| crystal | space group | case | functional | result | experiment |
|---|---|---|---|---|---|
| Zr4Sc2GaTe2 | Amm2, orthorhombic | - | PW91 | density of states within about 0.4 eV of the Fermi level 0.537 states/eV per atom | - |
| La3FeO6 | R3 | - | PBEsol+U | largest spin moment on one atom 4.339 μB | - |
| KO3Br (11-20) | R3m, rhombohedral | 12.1 Å thick layer | PBE+D3(BJ) | electron affinity 2.51 eV | - |
| diaspore (HAlO2) | Pnma | (010) surface, 7.1 Å film | HSE06@PBE | calculated band gap 5.69 eV | - |
| B6N5P | R3, rhombohedral | - | r²SCAN | lattice constant a 4.629 Å; lattice constant c 13.29 Å | - |
| LiSiNO | Pca21, orthorhombic | - | PBE | lattice constant a 5.235 Å; lattice constant b 6.411 Å; lattice constant c 4.789 Å | a = 5.199, b = 6.389, c = 4.74 Å (on the paper's own axes) |
| anatase titanium dioxide | I41/amd, tetragonal | - | rigid-ion Morse (force field) | bulk modulus 189 GPa | bulk modulus 178 GPa (powder, high-pressure X-ray diffraction) |
| WReS4 | C2/m, monoclinic | 2D sheet, 1-layer-thick film | r2SCAN+D3(BJ) | cleavage energy 0.49 J/m² | - |
| HfZrCN | P3m1 | Ti substituting for Hf, 1 in 9 | optB88-vdW | density of states within about 0.4 eV of the Fermi level 0.319 states/eV per atom | - |
| M'-yttrium tantalate | P2/c, monoclinic | neutral missing Ta atom, supercell of 24 atoms | optB86b-vdW | net spin moment of the cell 5.001 μB; largest spin moment on one atom 0.899 μB | - |
| W2MoGe2Si4 | Fmm2, orthorhombic | neutral antisite Ge on the Si sublattice (next to 4 Ge, 1 Mo, 1 Si and 4 W), 27-atom supercell, elemental reference states | PET-OMat-S (machine-learned potential) | formation energy 0.61 eV | - |
| zinc-blende SiGe | - | - | MS2 | volume 21.2 Å³ per atom | - |